{"formula": "rhombohedral Ba₂LaO₆Ru", "sg": "R3̄, no. 148", "case": "+1.5% biaxial strain in the (0001) plane", "observed": "unstrained Ba2LaO6Ru (P-1): ordered moment 1.96 μB (powder, for Ru, neutron diffraction)", "xc": "HISS", "remark": "not the ground state", "largest on-site spin moment [Bohr magnetons]": 1.987, "strain energy per atom [meV per atom]": 4.549, "average of the two in-plane principal stresses (tension taken as positive) [GPa]": 3.177}
{"formula": "MoTlOCl4", "sg": "C2", "xc": "M05-2X", "largest on-site spin moment [Bohr magnetons]": 0.908}